First-principles data

Task: estimate the HSE06+D3 result for C10H10Fe (P21/c) (at 1 GPa).
Answer: average volume per atom 8.5 Å3/atom

Task: estimate the PBEsol result for rhombohedral Cd3Mg2Te5 (R3m) (under biaxial strain of +0.8% in the (0001) plane).
Answer: average volume per atom 34.2 Å3/atom

Q: What does r2SCAN give for W5Ge3 (I4/mcm) (-1% biaxial strain in the (001) plane)?
A: The average volume per atom is 15.0 Å3/atom.

Q: What does PBEsol give for MgMnIrPt (F-43m) (remark: not the ground state)?
A: The average volume per atom is 14.2 Å3/atom.

Task: estimate the rev-vdW-DF2 result for rhombohedral SrPdCl6 (R-3m).
Answer: average volume per atom 25.2 Å3/atom

Q: What does r2SCAN give for RhAgIr6 (P4/mmm)?
A: The average volume per atom is 14.4 Å3/atom.

Task: estimate the PET-MAD-S 1.6 (machine-learned potential) result for monoclinic Cu2SiTe3 (Cm) (Imm2 ordering).
Answer: average volume per atom 26.1 Å3/atom

Q: What does MACE-MPA-0 (machine-learned potential) give for monoclinic ZrMoWO8 (Cm) (at 3 GPa)?
A: The average volume per atom is 14.7 Å3/atom.

Task: estimate the vdW-DF-cx result for AgNi2InSb (P3m1).
Answer: average volume per atom 16.9 Å3/atom

Task: estimate the rVV10 result for MnRu2PdCo2 (P4mm) (remark: not the ground state).
Answer: average volume per atom 13.1 Å3/atom

Task: estimate the PET-OMat-S+D3(BJ) (machine-learned potential) result for monoclinic Sb2SSeTe (C2/m) (under biaxial strain of -2% in the (100) plane).
Answer: average volume per atom 27.0 Å3/atom

Q: What does r2SCAN give for Pt3Cu5 (Cmmm)?
A: The average volume per atom is 13.0 Å3/atom.

Task: estimate the PBEsol result for Ta4NbGa3 (I4/mmm).
Answer: average volume per atom 16.5 Å3/atom

Q: What does PBEsol give for In2GeS (Cm)?
A: The average volume per atom is 27.9 Å3/atom.

Q: What does vdW-DF2 give for BaPb3O4 (Cmmm)?
A: The average volume per atom is 20.7 Å3/atom.

Task: estimate the MACE-MPA-0 (machine-learned potential) result for Mg2Nb2O7 (C2/m).
Answer: average volume per atom 14.0 Å3/atom

Task: estimate the PBEsol result for orthorhombic Mg8SeTe7 (Fmm2) (under biaxial strain of -0.75% in the (100) plane).
Answer: average volume per atom 32.1 Å3/atom

Q: What does HSE06+D3(BJ) give for Te2AsPCl2 (Cm)?
A: The average volume per atom is 24.8 Å3/atom.

Q: What does PET-MAD-S 1.6 (machine-learned potential) give for orthorhombic Sn4S3Te (Amm2) (remark: doubtful: it relaxed to a cell whose proportions differ from the given one's by over 8%)?
A: The average volume per atom is 28.5 Å3/atom.

Task: estimate the HSE06+D3 result for monoclinic C28H16N2 (C2/c).
Answer: average volume per atom 10.4 Å3/atom
Measurements on it find a volume of 10.38 Å³/atom (190 K, diffraction).

Task: estimate the r2SCAN+SOC result for cubic Sr3MgO4 (Pm-3m).
Answer: average volume per atom 15.7 Å3/atom

Q: What does TPSSh give for trigonal BeZn2SeTe2 (P3m1)?
A: The average volume per atom is 24.6 Å3/atom.

Task: estimate the PET-OMat-S (machine-learned potential) result for rhombohedral In5AgSeS7 (R3m).
Answer: average volume per atom 24.2 Å3/atom

Task: estimate the r2SCAN result for KSe3 (C2).
Answer: average volume per atom 34.5 Å3/atom

Task: estimate the MACE-MPA-0 (machine-learned potential) result for InMnVF6 (P312) (-1.2% uniaxial strain along [11-20]).
Answer: average volume per atom 18.2 Å3/atom

Task: estimate the PET-OMat-S+D3(BJ) (machine-learned potential) result for monoclinic C6H4ClNO (P21) (at 0.5 GPa) (remark: doubtful: it relaxed to a cell whose proportions differ from the given one's by over 8%).
Answer: average volume per atom 10.7 Å3/atom

Q: What does PBEsol give for orthorhombic BeZn3SeTe3 (Amm2)?
A: The average volume per atom is 25.0 Å3/atom.

Task: estimate the EAM (force field) result for NiAgCuAl (Pmmm) (+1% biaxial strain in the (001) plane) (remark: doubtful: it relaxed to a cell whose proportions differ from the given one's by over 8%).
Answer: average volume per atom 14.7 Å3/atom

Task: estimate the HSE06 result for tetragonal Fe6PtPdIr2 (P4mm) (remark: not the ground state; doubtful: it relaxed to a cell whose proportions differ from the given one's by over 8%).
Answer: average volume per atom 13.7 Å3/atom

Task: estimate the r2SCAN result for A15 Ta3Au (Pm-3n) (-3% biaxial strain in the (111) plane).
Answer: average volume per atom 17.4 Å3/atom
Measurements on unstrained Ta3Au (Pm-3n) find a volume of 17.78 Å³/atom (diffraction).

Q: What does HSE06 give for orthorhombic Bi2WO6 (Aea2) (under biaxial strain of +2% in the (100) plane)?
A: The average volume per atom is 14.6 Å3/atom.
In experiments on unstrained Bi2WO6 (Pca21), the volume is 13.55 Å³/atom (diffraction).

Task: estimate the PET-OMat-S (machine-learned potential) result for hexagonal TiC (P-6m2).
Answer: average volume per atom 10.8 Å3/atom
Experiment gives TiC (Fm-3m) a volume of 10.13 Å³/atom (diffraction).